Calculated properties

KNaIrO4 in C2/c by r2SCAN+rVV10 → mean atomic volume 15 Å³ per atom
Ba2Co3O7 in P-421m by r2SCAN+U (remark: the magnetic order is undecided) → magnetic moment per atom 0.0 μ_B/atom
LiMnO2 in P21/c by r2SCAN+U → mean atomic volume 9 Å³ per atom; vs experiment: LiMnO2 (Pmmn): volume 9.17 Å³/atom (diffraction)
TbFe₂Si₂ in I4/mmm by PBE (remark: 4f moments left out) → magnetic moment per atom 0.0 μ_B/atom
AgBiI₄ in P2/m by HSE06+D3 → mean atomic volume 35 Å³ per atom
Na₂LiYBi₂ in P-4m2 by HSE06 → calculated band gap 1.7 eV
TiMoC₂ in P6₃/mmc by r2SCAN → crystal density 6.91 g/cm3, crystal binding energy relative to isolated atoms 7.01 eV per atom, density of states at the Fermi energy 0.081 per eV per atom
HfWO₅ in C2/c by HSE06 → calculated band gap 4.2 eV